DFT results

- monoclinic ordered Hf0.5Ti0.5O2 in C2/m: PBEsol cell volume per atom 13.0 Å³ per atom
- Zn2CdSb2P4 in P-42m: RPBE cell volume per atom 25.8 Å³ per atom
- trigonal Al2InN3 in P-3m1: PET-OMat-S (machine-learned potential) cell volume per atom 9.9 Å³ per atom
- luzonite-type InGa3P4 in P-43m: SCAN cell volume per atom 21.4 Å³ per atom
- cubic ordered Zn0.25Cd0.75Te in P-43m: PET-OMAD-S (machine-learned potential) cell volume per atom 32.6 Å³ per atom
- CdZnSeTe in P3m1: PBEsol cell volume per atom 28.1 Å³ per atom
- tetragonal NbWC2 in P4/mmm: PBE cell volume per atom 10.8 Å³ per atom
- hexagonal Ba2H3NO6 in P-62m: PBE+D3(BJ) cell volume per atom 13.4 Å³ per atom [measured: volume 13.09 Å³/atom (150 K, diffraction)]
- orthorhombic ordered Si0.5Ge0.5 in Iba2: Tersoff (force field) cell volume per atom 19.6 Å³ per atom
- rhombohedral TiAl4 in R-3m: r2SCAN cell volume per atom 16.3 Å³ per atom
- trigonal CdHg2SeTe2 in P3m1: Stillinger-Weber (force field) cell volume per atom 31.7 Å³ per atom
- monoclinic ordered Zr0.5Ti0.5O2 in C2/m: PBEsol cell volume per atom 13.3 Å³ per atom
- monoclinic SiO2 in Cc: Vashishta (force field) cell volume per atom 14.4 Å³ per atom [measured: volume 14.74 Å³/atom (diffraction)]
- face-centered cubic Ag: PBEsol cell volume per atom 16.6 Å³ per atom [measured: volume 17.06 Å³/atom (diffraction)]
- tetragonal ordered Sc0.25Ga0.5Al0.25N in P-42m: MACE-MPA-0 (machine-learned potential) cell volume per atom 12.1 Å³ per atom
- L11 CoPt in R-3m: EAM (force field) cell volume per atom 12.9 Å³ per atom [measured: CoPt (P4/mmm): volume 13.34 Å³/atom (diffraction)]
- cubic ordered BaZr0.5Ti0.5O3 in Fm-3m: PET-MAD-S 1.6 (machine-learned potential) cell volume per atom 13.7 Å³ per atom
- Ga2HfMoO8 in Cm: r2SCAN cell volume per atom 12.6 Å³ per atom
- SrPbZrTiO6 in I-4: MACE-MPA-0 (machine-learned potential) cell volume per atom 13.5 Å³ per atom
- monoclinic NbV3Se8 in C2/m: PBEsol cell volume per atom 19.1 Å³ per atom
- AuCuSn2 in P-3m1: SevenNet-l3i5 (machine-learned potential) cell volume per atom 21.4 Å³ per atom
- TiAs in P63/mmc: PBE cell volume per atom 17.5 Å³ per atom
- PtAs2 in Pa-3: PET-OMAD-S (machine-learned potential) cell volume per atom 17.9 Å³ per atom [measured: volume 17.70 Å³/atom (diffraction)]
- tetragonal HfZr2CN2 in I4mm: PBE cell volume per atom 12.3 Å³ per atom
- orthorhombic KAgAlF5 in Pmmm: PET-MAD-S 1.6+D3(BJ) (machine-learned potential) cell volume per atom 14.6 Å³ per atom
- NaLaZr2O6 in Imm2: r2SCAN cell volume per atom 13.5 Å³ per atom
- cubic NbW3 in Fm-3m: PBE cell volume per atom 16.5 Å³ per atom
- Au2CuSn3 in P-3m1: PBEsol cell volume per atom 21.0 Å³ per atom
- monoclinic Cd4Zn2TeS5 in C2: LDA cell volume per atom 23.6 Å³ per atom
- cubic Cs6TeSF2 in Fm-3m: SevenNet-0+D3(BJ) (machine-learned potential) cell volume per atom 36.7 Å³ per atom
- monoclinic Ge2Bi2S5 in Cm: PBEsol cell volume per atom 24.0 Å³ per atom
- trigonal Al3NP2 in P3m1: MACE-MPA-0+D3(BJ) (machine-learned potential) cell volume per atom 16.7 Å³ per atom